Q: What does PET-OMAD-S (machine-learned potential) give for Ba₁₀N₄SeS₃ (P1)?
A: The shear modulus (Hill average) is 14.43 GPa, the Young's modulus (Hill average) is 38.03 GPa, the Poisson's ratio (Hill average) is 0.318, the longitudinal speed of sound in a polycrystal is 3.310 km/s, the transverse speed of sound in a polycrystal is 1.712 km/s and the elastic Debye temperature is 183.5 K.

Q: What does HSE06 hybrid DFT give for LiAg2 (Fd-3m)?
A: The formation energy is -0.07 eV per atom.

Task: estimate the WC result for LiS₂ (Pa3̄).
Answer: density of states within about 0.4 eV of the Fermi level 0.866 states/eV per atom

Task: estimate the vdW-DF-cx result for MoP2 (Cmc21) (-0.75% uniaxial strain along [100]).
Answer: calculated band gap 0.00 eV
When unstrained MoP2 (orthorhombic Cmc21) is measured, the band gap is 0 eV (metallic, no gap).

Task: estimate the r2SCAN meta-GGA result for ZrCoNiZn (F222) (-1.5% biaxial strain in the (110) plane).
Answer: volume 13.5 Å³ per atom

Q: What does r2SCAN meta-GGA give for FePO (P2₁/c)?
A: The net magnetic moment is 0.33 μB per atom.

Q: What does r2SCAN meta-GGA give for molybdenum oxide tetrafluoride (C2/c) (remark: doubtful: it includes the strain energy of another functional's geometry)?
A: The formation energy is -2.62 eV per atom.
Measurements on MoOF4 (P21/c) find a formation enthalpy of -1380 kJ/mol.

Task: estimate the DFT (PBEsol) result for MnCo₅Ga₂ (I4/mmm) ((110)-plane biaxial strain: -2%).
Answer: net magnetic moment 1.10 μB per atom

Task: estimate the HSE06+D3(BJ) result for TaSe₅ (Cmcm).
Answer: volume 23.0 Å³ per atom

Q: What does rev-vdW-DF2 give for hexagonal niobium diboride?
A: The elastic constant C13 is 193.2 GPa, the elastic constant C33 is 422.9 GPa, the elastic constant C44 is 217.5 GPa, the Poisson's ratio (Hill average) is 0.218, the longitudinal speed of sound in a polycrystal is 9.012 km/s and the transverse speed of sound in a polycrystal is 5.415 km/s.

Task: estimate the DFT-LDA result for silver(I) carbonate (P2₁/m).
Answer: calculated band gap 0.43 eV
When Ag2CO3 (P21/m) is measured, the band gap is 2.5 eV (monoclinic).

Task: estimate the HSE06 hybrid DFT result for aluminium titanate (Pnnm) ((010)-plane biaxial strain: +2%).
Answer: lattice constant a 7.990 Å, lattice constant b 8.071 Å, lattice constant c 5.928 Å, density 3.159 g/cm³, mean distance to the nearest neighbour 1.832 Å and shortest distance from Ti to its first shell of neighbours 1.773 Å
Experimentally, unstrained Al2TiO5 (Cmcm) has a density of 3.68 g/cm³ (theoretical full density).

Task: estimate the DFT (PBEsol) result for SrLi₂Ag (Cmcm).
Answer: formation energy -0.14 eV per atom

Task: estimate the SevenNet-l3i5 (machine-learned potential) result for Li₂ScAlO₄ (R3̄m).
Answer: formation energy -2.63 eV per atom

Q: What does rVV10 give for C₄H₆N₄O₃S₂ (P1̄)?
A: The calculated smallest direct gap is 3.229 eV.

Q: What does DFT (PBEsol) give for Pb2LaTaO6 (R-3)?
A: The shear modulus (Hill average) is 41.06 GPa, the Young's modulus (Hill average) is 109.0 GPa, the elastic constant C11 is 174.9 GPa, the elastic constant C12 is 102.3 GPa and the elastic constant C13 is 68.07 GPa.